Pb7O4(BO3)Br3 (C2/c): calculated and measured properties

Volume: measured: 21.17 Å³/atom (293 K, diffraction) | calculated: PBE0 22.29 Å³/atom; rev-vdW-DF2 21.68 Å³/atom; HSE06 hybrid DFT 22.04 Å³/atom; revTPSS 21.54 Å³/atom; r2SCAN meta-GGA 21.82 Å³/atom; DFT-LDA 19.97 Å³/atom; MS2 21.31 Å³/atom; LAK 23.07 Å³/atom; r2SCAN+D3 21.2 Å³/atom; DFT (PBEsol) 21.07 Å³/atom; r2SCAN+D4 21.44 Å³/atom; optB88-vdW 21.89 Å³/atom; vdW-DF2 24.33 Å³/atom; optB86b-vdW 21.45 Å³/atom